Simulation summary

[r²SCAN] tetragonal Li2HfIn3 (space group #123): calculated band-gap energy = 0.0 eV
[HSE06] InTaO4 (space group F-43m): calculated band-gap energy = 5.8 eV
[LDA] cubic Mn2FeGa (space group #216), -1% biaxial strain in the (001) plane (remark: doubtful): D(E) averaged from about 0.2 eV below to about 0.2 eV above EF = 1.035 states/eV per atom, mean magnitude of the group velocity on the Fermi surface = 1.261 10⁵ m/s, spin polarisation of the electronic states near the Fermi level = 85.84 %, highest spin magnetic moment among all atomic sites = 2.565 μB
[LDA] tetragonal Ti2N2O (space group #139), on the lattice of Zr2N2O: calculated minimum vertical band gap = 0.985 eV
[r²SCAN] cubic TaCo (space group #221), on the lattice of VCo (remark: without LO-TO splitting): highest Γ-point phonon frequency = 268 cm-1
[HSE06] tetragonal NaScW2O8 (space group #82): crystal density = 6.663 g/cm³, average nearest-neighbor distance = 1.875 Å, cell length a = 5.064 Å, lattice constant c = 10.96 Å, average Sc-site bond length (8 nearest neighbors) = 2.270 Å; vs measured: NaScW2O8 (P2/c): density 6.34 g/cm³ (single crystal)
[r²SCAN] GaTaO4 (space group Cmmm), +2% uniaxial strain along [100]: cell length a = 6.615 Å, lattice constant b = 6.669 Å, lattice constant c = 3.022 Å, crystal density = 7.840 g/cm³, average nearest-neighbor distance = 1.994 Å, minimum first-shell distance around Ta = 1.990 Å
[LDA] cooperite (PtS): calculated band-gap energy = 0.4 eV; vs measured: optical gap 0.8 eV (300 K, direct)
[vdW-DF-cx] rhombohedral SrTe (space group #160): calculated minimum vertical band gap = 2.337 eV; vs measured: SrTe (Fm-3m): smallest direct gap 3.6 eV (optical spectroscopy)
[DD-r2SCANH] CaMg3SnN4 (space group Cm): calculated minimum vertical band gap = 2.509 eV
[r²SCAN] AgLa2C3O9F (space group P-6m2): crystal density = 4.890 g/cm³, average nearest-neighbor distance = 1.572 Å, cell length a = 5.119 Å, lattice constant c = 8.748 Å, average Ag-site bond length (6 nearest neighbors) = 2.463 Å
[PBEsol] orthorhombic FrAgS (space group #63): frequency of the lowest Γ-point optical mode (negative values denote imaginary frequencies) = 25.09 cm-1, direction-averaged optical dielectric constant = 4.348, orientationally averaged refractive index in the long-wavelength limit = 2.085